DFT results

ordered Cd0.25Zn0.75S in P3m1, no. 156 was studied in r2SCAN, where its lattice parameter a equals 3.880 angstrom, its unit-cell edge length c equals 12.85 angstrom, its mass per unit volume equals 4.332 g/cc and its average distance from each atom to its closest neighbor equals 2.354 angstrom.
Within r2SCAN, MgPt5 in Cmmm, no. 65 is found to have a lattice parameter a of 3.938 angstrom, a b lattice parameter of 11.89 angstrom, a unit-cell edge length c of 3.893 angstrom, a mass per unit volume of 18.21 g/cc, an average distance from each atom to its closest neighbor of 2.745 angstrom and a minimum distance from Pt to its nearest neighbors of 2.732 angstrom.
Within r2SCAN, TaRhCo in P6_3/mmc, no. 194 (+3% (0001) biaxial strain) is found to have a lattice parameter a of 4.357 angstrom, a unit-cell edge length c of 5.191 angstrom, a mass per unit volume of 13.34 g/cc, an average distance from each atom to its closest neighbor of 2.542 angstrom, a minimum distance from Rh to its nearest neighbors of 2.596 angstrom and a largest Rh–ligand distance in the first coordination shell of 2.830 angstrom.
Within r2SCAN, In3As2Sb in P3m1, no. 156 is found to have a lattice parameter a of 4.426 angstrom, a unit-cell edge length c of 10.86 angstrom, a mass per unit volume of 5.555 g/cc and an average distance from each atom to its closest neighbor of 2.674 angstrom.
Co2PdPt5 in I4/mmm, no. 139 (under uniaxial strain of -1.2% in the [001] direction) was studied in r2SCAN, where its lattice parameter a equals 5.489 angstrom, its unit-cell edge length c equals 7.643 angstrom, its mass per unit volume equals 17.30 g/cc, its average distance from each atom to its closest neighbor equals 2.724 angstrom, its minimum distance from Pt to its nearest neighbors equals 2.724 angstrom and its largest Pt–ligand distance in the first coordination shell equals 2.745 angstrom.
HfWTi2C4 in Pmmm was studied in r2SCAN, where its lattice parameter a equals 3.115 angstrom, its b lattice parameter equals 4.402 angstrom, its unit-cell edge length c equals 6.262 angstrom, its mass per unit volume equals 9.788 g/cc and its average distance from each atom to its closest neighbor equals 2.185 angstrom.
Within PBEsol, CuIr3 in Cmmm, no. 65 (under uniaxial strain of +1.2% in the [100] direction) is found to have a lattice parameter a of 5.377 angstrom, a b lattice parameter of 7.606 angstrom, a unit-cell edge length c of 2.668 angstrom, a mass per unit volume of 19.49 g/cc, an average distance from each atom to its closest neighbor of 2.668 angstrom and a minimum distance from Cu to its nearest neighbors of 2.668 angstrom.
In the lab, BiTaO4 (P-1) shows a = 5.588 Å (neutron powder diffraction, on the paper's own axes). In the lab, BiTaO4 (phase not stated) shows a density of 9.149 g/cm³ (from XRD lattice parameters). BiTaO4 in P-1, no. 2 was studied in r2SCAN, where its lattice parameter a equals 5.591 angstrom, its b lattice parameter equals 7.696 angstrom, its unit-cell edge length c equals 7.799 angstrom, its mass per unit volume equals 9.229 g/cc, its average distance from each atom to its closest neighbor equals 1.998 angstrom and its average distance d_avg from Bi to the 7 nearest atoms equals 2.473 angstrom.
ordered Pt4NiZn0.5Hg0.5 in I4/mmm, no. 139 was studied in r2SCAN, where its lattice parameter a equals 3.937 angstrom, its unit-cell edge length c equals 22.85 angstrom, its mass per unit volume equals 18.23 g/cc and its average distance from each atom to its closest neighbor equals 2.688 angstrom.
Within HSE06, BaSr2Hf3O9 in P4/mmm is found to have a lattice parameter a of 4.138 angstrom, a unit-cell edge length c of 12.41 angstrom, a mass per unit volume of 7.752 g/cc and an average distance from each atom to its closest neighbor of 2.232 angstrom.
Experiment gives Zn2PN3 (Cmc21) a = 9.378, b = 5.477, c = 4.924 Å (powder X-ray diffraction, on the paper's own axes). Zn2PN3 in Cmc2_1, no. 36 (+1% (010) biaxial strain) was studied in r2SCAN, where its lattice parameter a equals 9.422 angstrom, its b lattice parameter equals 5.408 angstrom, its unit-cell edge length c equals 4.980 angstrom, its mass per unit volume equals 5.332 g/cc, its average distance from each atom to its closest neighbor equals 1.760 angstrom and its minimum distance from N to its nearest neighbors equals 1.617 angstrom.
Experimentally, unstrained RuSi (FeSi type, P213) has a density of 8.25 g/cm³. Experimentally, unstrained RuSi (P213) has a = 4.701 Å (powder). FeSi-type RuSi in P213 (-3% biaxial strain in the (111) plane) was studied in r2SCAN, where its lattice parameter a equals 4.648 angstrom, its mass per unit volume equals 8.559 g/cc, its average distance from each atom to its closest neighbor equals 2.361 angstrom, its minimum distance from Si to its nearest neighbors equals 2.349 angstrom, its largest Si–ligand distance in the first coordination shell equals 2.971 angstrom and its out-of-plane strain normal to (111) equals 2.048 %.
ordered Si0.1Ge0.9 in I-4m2, no. 119 (under uniaxial strain of +0.8% in the [110] direction) was studied in HSE06, where its lattice parameter a equals 4.013 angstrom, its unit-cell edge length c equals 28.23 angstrom, its mass per unit volume equals 4.981 g/cc, its average distance from each atom to its closest neighbor equals 2.449 angstrom, its minimum distance from Ge to its nearest neighbors equals 2.425 angstrom and its largest Ge–ligand distance in the first coordination shell equals 2.463 angstrom.
ordered Ga0.75Al0.25P0.5As0.5 in Pmm2, no. 25 (at 1.5 GPa) was studied in r2SCAN, where its lattice parameter a equals 3.912 angstrom, its b lattice parameter equals 3.913 angstrom, its unit-cell edge length c equals 11.05 angstrom, its mass per unit volume equals 4.399 g/cc, its average distance from each atom to its closest neighbor equals 2.381 angstrom and its minimum distance from Ga to its nearest neighbors equals 2.366 angstrom.
Within r2SCAN, CdBiAs in P3m1 is found to have a lattice parameter a of 4.099 angstrom, a unit-cell edge length c of 5.472 angstrom, a mass per unit volume of 8.264 g/cc, an average distance from each atom to its closest neighbor of 2.872 angstrom and an average distance d_avg from Cd to the 6 nearest atoms of 3.039 angstrom.
Measurements on CuInSe2 (chalcopyrite, I-42d) at ambient pressure find a = 5.785, c = 11.57 Å (298 K) and a density of 5.65 g/cm³. α-CuInSe2 (at 1 GPa) was studied in r2SCAN, where its lattice parameter a equals 5.773 angstrom, its unit-cell edge length c equals 11.61 angstrom, its mass per unit volume equals 5.772 g/cc, its average distance from each atom to its closest neighbor equals 2.458 angstrom, its minimum distance from In to its nearest neighbors equals 2.609 angstrom and its largest In–ligand distance in the first coordination shell equals 2.609 angstrom.
Within r2SCAN, WRuNi2 in Cmmm is found to have a lattice parameter a of 5.137 angstrom, a b lattice parameter of 5.141 angstrom, a unit-cell edge length c of 3.782 angstrom, a mass per unit volume of 13.38 g/cc, an average distance from each atom to its closest neighbor of 2.568 angstrom and an average distance d_avg from W to the 12 nearest atoms of 2.605 angstrom.
InGa2As2Sb in Cm, no. 8 was studied in r2SCAN, where its lattice parameter a equals 18.43 angstrom, its b lattice parameter equals 4.224 angstrom, its unit-cell edge length c equals 8.483 angstrom, its mass per unit volume equals 5.439 g/cc, its average distance from each atom to its closest neighbor equals 2.536 angstrom and its β (conventional cell) equals 103.5 deg.
Within r2SCAN, LiHfRhSi in F-43m is found to have a lattice parameter a of 6.115 angstrom, a mass per unit volume of 9.190 g/cc and an average distance from each atom to its closest neighbor of 2.648 angstrom.
Within r2SCAN, MgGeP2O8 in C2/m is found to have a lattice parameter a of 7.676 angstrom, a b lattice parameter of 5.141 angstrom, a unit-cell edge length c of 6.362 angstrom, a mass per unit volume of 3.795 g/cc, an average distance from each atom to its closest neighbor of 1.591 angstrom and a β (conventional cell) of 91.11 deg.
VSe2 in R-3m, no. 166 was studied in r2SCAN+D3(BJ), where its lattice parameter a equals 3.390 angstrom, its unit-cell edge length c equals 18.76 angstrom, its mass per unit volume equals 5.573 g/cc, its average distance from each atom to its closest neighbor equals 2.489 angstrom and its average distance d_avg from Se to the 3 nearest atoms equals 2.489 angstrom.
Measurements on Mg2SnO4 (Fd-3m) find a = 8.6 Å (H1_1 (spinel type), diffraction) and a density of 4.74 g/cm³. normal spinel Mg2SnO4 in Fd-3m, no. 227 was studied in r2SCAN, where its lattice parameter a equals 8.567 angstrom, its mass per unit volume equals 4.888 g/cc, its average distance from each atom to its closest neighbor equals 2.002 angstrom and its minimum distance from Sn to any other atom equals 1.972 angstrom.
Within r2SCAN, CuBiZrS4 in Imma (at 1 GPa) is found to have a lattice parameter a of 7.491 angstrom, a b lattice parameter of 7.565 angstrom, a unit-cell edge length c of 10.88 angstrom, a mass per unit volume of 5.302 g/cc, an average distance from each atom to its closest neighbor of 2.424 angstrom and a minimum distance from Zr to its nearest neighbors of 2.557 angstrom.
Within r2SCAN, ordered Mg0.25Zn0.75Se in P-43m, no. 215 is found to have a lattice parameter a of 5.735 angstrom, a mass per unit volume of 4.722 g/cc and an average distance from each atom to its closest neighbor of 2.474 angstrom.
In the lab, unstrained MnPd (P4/mmm) shows a = 2.877, c = 3.585 Å (diffraction). Within r2SCAN, CuAu-I-type MnPd (under uniaxial strain of +2% in the [001] direction) is found to have a lattice parameter a of 2.867 angstrom, a unit-cell edge length c of 3.630 angstrom, a mass per unit volume of 8.984 g/cc, an average distance from each atom to its closest neighbor of 2.721 angstrom, a minimum distance from Pd to its nearest neighbors of 2.721 angstrom and a largest Pd–ligand distance in the first coordination shell of 2.867 angstrom.
In experiments on CMo2 (P-3m1), a = 3.002, c = 4.729 Å (Mo2C type, pseudohexagonal) and the density is 9.06 g/cm³ (Mo2C type, hexagonal, x-ray). Within r2SCAN, CMo2 in P-3m1 is found to have a lattice parameter a of 3.051 angstrom, a unit-cell edge length c of 4.645 angstrom, a mass per unit volume of 9.042 g/cc, an average distance from each atom to its closest neighbor of 2.112 angstrom and an average distance d_avg from Mo to the 3 nearest atoms of 2.112 angstrom.
ordered Cd0.5Zn0.5S in R3m, no. 160 (under uniaxial strain of -2.4% in the [0001] direction) was studied in r2SCAN, where its lattice parameter a equals 3.998 angstrom, its unit-cell edge length c equals 19.24 angstrom, its mass per unit volume equals 4.525 g/cc, its average distance from each atom to its closest neighbor equals 2.375 angstrom, its minimum distance from Zn to its nearest neighbors equals 2.304 angstrom and its largest Zn–ligand distance in the first coordination shell equals 2.398 angstrom.
ordered Al2S2Te0.5Se0.5 in Cm, no. 8 (-4.5% (100) biaxial strain) was studied in r2SCAN+D3(BJ) (remark: doubtful), where its lattice parameter a equals 21.62 angstrom.
Experimentally, WSnO4 (Pnna) has a = 5.627, b = 11.649, c = 4.997 Å (diffraction, on the paper's own axes). Within HSE06, orthorhombic WSnO4 (+0.75% (100) biaxial strain) is found to have a lattice parameter a of 5.632 angstrom, a b lattice parameter of 11.79 angstrom, a unit-cell edge length c of 5.068 angstrom, a mass per unit volume of 7.235 g/cc, an average distance from each atom to its closest neighbor of 1.883 angstrom and a minimum distance from Sn to its nearest neighbors of 2.191 angstrom.
MgHg6Se5Te2 in R3m (-2.4% biaxial strain in the (0001) plane) was studied in r2SCAN, where its lattice parameter a equals 4.336 angstrom, its unit-cell edge length c equals 77.49 angstrom, its mass per unit volume equals 7.415 g/cc, its average distance from each atom to its closest neighbor equals 2.670 angstrom, its minimum distance from Mg to its nearest neighbors equals 2.559 angstrom and its largest Mg–ligand distance in the first coordination shell equals 2.730 angstrom.
TiSnTe4 in P3m1, no. 156 was studied in r2SCAN+rVV10, where its lattice parameter a equals 3.972 angstrom, its unit-cell edge length c equals 13.38 angstrom, its mass per unit volume equals 6.151 g/cc, its average distance from each atom to its closest neighbor equals 2.858 angstrom, its minimum distance from Te to its nearest neighbors equals 2.802 angstrom and its largest Te–ligand distance in the first coordination shell equals 2.916 angstrom.
BaCu2S2 in I4_1/amd, no. 141 (-3% (001) biaxial strain) was studied in r2SCAN, where its lattice parameter a equals 6.204 angstrom, its unit-cell edge length c equals 12.45 angstrom, its mass per unit volume equals 4.553 g/cc, its average distance from each atom to its closest neighbor equals 2.334 angstrom, its minimum distance from Cu to its nearest neighbors equals 2.142 angstrom and its largest Cu–ligand distance in the first coordination shell equals 2.142 angstrom.